{"compound": "tetragonal Al4Ir5Ta", "space_group": "P4/mmm, tetragonal", "method": "GGA-PBEsol", "lowest Γ-point phonon frequency excluding acoustic modes (imaginary reported as negative) [cm^-1]": 60.00, "ρab (phonon-limited, 300 K) [micro-ohm cm]": 4.774, "ρc (phonon-limited, 300 K) [micro-ohm cm]": 4.865, "electron-phonon coupling strength λ": 0.229, "average distance an electron travels between collisions at 300 K [nm]": 49.35}
{"compound": "Sb2Ga2AlN5", "space_group": "R3m", "method": "PET-OMat-S (machine-learned potential)", "remark": "without LO-TO splitting", "ω_max(Γ) [cm^-1]": 655}
{"compound": "monoclinic GaInBAs3", "space_group": "Cm, monoclinic", "method": "AFQMC", "cohesion energy [eV atom⁻¹]": 3.561}
{"compound": "tetragonal AgIr2Cd2Mg", "space_group": "I4mm, tetragonal", "method": "GGA-PBEsol", "mean atomic volume [A^3/atom]": 16.4}
{"compound": "KCdYF6", "space_group": "P312", "method": "r²SCAN", "computed minimum direct band gap [eV]": 5.913}
{"compound": "VIr", "space_group": "I41/amd", "method": "r2SCAN-L", "E_f [eV atom⁻¹]": -0.45}
{"compound": "Y2Ti3MnAl4C2", "space_group": "Fmmm", "method": "GGA-PBEsol", "remark": "not the ground state", "lowest Γ-point phonon frequency excluding acoustic modes (imaginary reported as negative) [cm^-1]": 96.60}
{"compound": "monoclinic Ga3InNSb3", "space_group": "Cm, monoclinic", "method": "HSE", "computed band gap [eV]": 0.00}
{"compound": "orthorhombic Ag2CsBr3", "space_group": "Immm, orthorhombic", "method": "MS1", "conduction-band effective mass [mₑ]": 0.31}
{"compound": "hexagonal AlMgB4", "space_group": "P6/mmm, hexagonal", "system": "1/1 SL", "method": "WC", "density of electronic states g(E) within roughly 0.4 eV on either side of the Fermi level [states/eV per atom]": 0.115}
{"compound": "Na3MoO3F3", "space_group": "R3", "system": "-1.5% biaxial strain in the (0001) plane", "measured": "unstrained Na3MoO3F3 (R3): volume = 13.31 Å³/atom (diffraction)", "method": "r²SCAN", "mean atomic volume [A^3/atom]": 12.9}
{"compound": "monoclinic Ag3CuBa2O4", "space_group": "C2/m, monoclinic", "method": "GGA-PBEsol", "E_f [eV atom⁻¹]": -1.22}